With PBE, we obtain for S on the Se site in permingeatite (Cu3SbSe4) (1 in 16) a ΔE_sub of -0.1 eV. With HSE06@PBE, we obtain for a 2D sheet of monoclinic MoWSTe3 (#8) (3 layers) (remark: doubtful) an E_vac − E_CBM of 4.3 eV. With r2SCAN, we obtain for a 2D sheet of hexagonal TiS2 (#194) (3 layers) a calculated energy gap of 0.3 eV. As measured, TiS2 (P-3m1) has a band gap of 1.0 eV (film, 1 layer, ARPES). Calculations on monoclinic SnGeSi4O12 (#5) with rigid-ion Morse (force field) yield a bulk modulus K of 26 GPa.